First-principles data

With r²SCAN+U, we obtain for Mn1 Ni1 O7 P2 in C2, monoclinic a largest spin moment within a sphere of 4.24 μB.
In the lab, B2 Ba2 O6 Zn1 (Pca21) shows a volume of 15.12 Å³/atom (diffraction). Calculations on B2 Ba2 O6 Zn1 in C2/m, monoclinic with DFT (r2SCAN) yield a volume of 12.6 Å³ per atom.
With r²SCAN+rVV10, we obtain for Cr2 H24 I3 N9 in P63/mmc, hexagonal a volume of 11.4 Å³ per atom.
Calculations on Fe2 O6 Ra3 in I4/mmm, tetragonal with r²SCAN+U yield a formation energy of -2.32 eV per atom.
With hybrid DFT (HSE06), we obtain for ScNbNi2Sn2 in Pmn21 a calculated least direct gap of 0.61 eV, a calculated band gap with spin-orbit coupling of 0.51 eV and a calculated least direct gap with spin-orbit coupling of 0.61 eV.
Calculations on Sr3Bi2Se6 in R-3m with r²SCAN+rVV10 yield a hydrostatic bulk modulus of 38.1 GPa.
With r²SCAN+rVV10, we obtain for Cr1 Pt3 Te8 in C2/m, monoclinic a volume of 25.5 Å³ per atom.
With r²SCAN+rVV10, we obtain for Ho1 Pm3 Rb4 S8 in R-3m, rhombohedral a hole mass (in the ab plane) of 0.65 m_e and a hole mass (along c) of 4.0 m_e.
With r²SCAN shifted to the HSE06 gap, we obtain for Ba2 Mg1 O6 Pu1 in Fm-3m, cubic a refractive index at long wavelengths of 2.06, an electronic permittivity of 4.22, a refractive index at 589 nm of 2.12, an onset of direct absorption at 1 per μm of 2.87 eV, a calculated onset above band gap of 0.15 eV and an onset of direct absorption at 10 per μm of 4.05 eV.
Calculations on Dy1 N2 Pa1 Se1 in I4mm, tetragonal with DFT (r2SCAN) yield an electron mass (in the ab plane) of 1.3 m_e and an electron mass (along c) of 2.5 m_e.
Calculations on Ag3 F3 O3 Se1 in R3, rhombohedral with DFT (r2SCAN) yield a bulk over shear modulus of 6.42, a longitudinal sound speed of 3.53 km/s, a transverse sound speed of 1.27 km/s, a mean sound speed of 1.44 km/s, a Debye temperature of 181 K and a minimum lattice thermal conductivity of 0.60 W/(m K).
Calculations on Ru3 Sc2 Ta1 in P4/mmm, tetragonal with DFT (r2SCAN) yield a mean Bader basin volume (Sc) of 10.0 Å³, a mean Bader basin volume (Ta) of 13.2 Å³ and a mean Bader basin volume (Ru) of 21.2 Å³.
Calculations on Ti3GaC in Pm-3m with DFT (r2SCAN) yield a shear modulus of 106 GPa, a Young's modulus of 261 GPa, a Poisson ratio of 0.24, a density of 5.25 g/cm³, a hydrostatic bulk modulus of 164 GPa and a universal anisotropy index of 0.25.
Calculations on Nb1 Te2 in P-6m2, hexagonal with r²SCAN+rVV10 yield an electrons per atom (filled shells, Nb 4d) of 4.3, a band centre from the Fermi level (filled shells, Nb 4d) of -2.38 eV, an electrons per atom (filled shells, Te 5s) of 1.8, a band centre from the Fermi level (filled shells, Te 5s) of -11.18 eV, an electrons per atom (filled shells, Te 5p) of 4.2 and a band centre from the Fermi level (filled shells, Te 5p) of -2.82 eV.
With r²SCAN+rVV10, we obtain for C24H34Cl4N2O4Ti in P-1, triclinic a mean Bader charge (N) of -1.27 e, a mean Bader charge (H) of 0.08 e, a mean Bader charge (Ti) of 2.21 e, a mean Bader charge (C) of 0.21 e, a mean Bader charge (O) of -1.19 e and a mean Bader charge (Cl) of -0.66 e.
With DFT (r2SCAN), we obtain for Al1 Au2 Sr1 in Pnma, orthorhombic an absorption of a small sphere in water (400 to 700 nm) of 26 μm²/μm³ and an absorption of a small sphere in water (700 to 1350 nm) of 5.3 μm²/μm³.
Calculations on Rb3Sc3ZrSe8 in R-3m with hybrid DFT (HSE06) yield a calculated least direct gap of 1.85 eV, a calculated band gap with spin-orbit coupling of 1.69 eV and a calculated least direct gap with spin-orbit coupling of 1.69 eV.
Calculations on Al1 Nb1 O6 V1 in P42nm, tetragonal with hybrid DFT (HSE06) yield a calculated least direct gap of 3.13 eV.
Calculations on Ca2 O6 Pt1 Sn1 in P21/c, monoclinic with DFT (r2SCAN) yield a distance to the next valence band of 0.00 eV.
With r²SCAN+rVV10, we obtain for Cs2LiSbCl6 in Fm-3m a mean Bader basin volume (Cs) of 36.5 Å³, a mean Bader basin volume (Li) of 3.7 Å³, a mean Bader basin volume (Sb) of 17.8 Å³ and a mean Bader basin volume (Cl) of 31.3 Å³.
With DFT (r2SCAN), we obtain for Au1 Ga4 Y5 in P4/mmm, tetragonal a states at the Fermi level of 0.44 per eV per atom.
Calculations on B1 Br1 Eu2 N2 in R-3m, rhombohedral with r²SCAN+U yield a mean spins with what they induce (Eu) of 6.99 μB.
Calculations on Ca1 Ge2 Ir1 Y1 in C2/m, monoclinic with DFT (r2SCAN) yield a volume of 21.1 Å³ per atom.
Calculations on La1 Se3 Ti1 in Pnma, orthorhombic with hybrid DFT (HSE06) yield a calculated band gap of 1.11 eV.